Computed values

With PET-OMAD-S (machine-learned potential), we obtain for WMoP2As2 (Cm) (+1% biaxial strain in the (100) plane) a cell volume per atom of 15.8 Å³/atom. With PET-OMat-S (machine-learned potential), we obtain for orthorhombic K2S3 (dipotassium trisulfide) (Cmc21) a cell volume per atom of 28.4 Å³/atom. In experiments on it, the volume is 27.08 Å³/atom (diffraction). With PBE, we obtain for orthorhombic K3MnPb4 (Pmmn) a cell volume per atom of 39.6 Å³/atom. Calculations on tetragonal CoPt2Ni3Si6 (P4mm) with SevenNet-l3i5 (machine-learned potential) yield a cell volume per atom of 12.5 Å³/atom.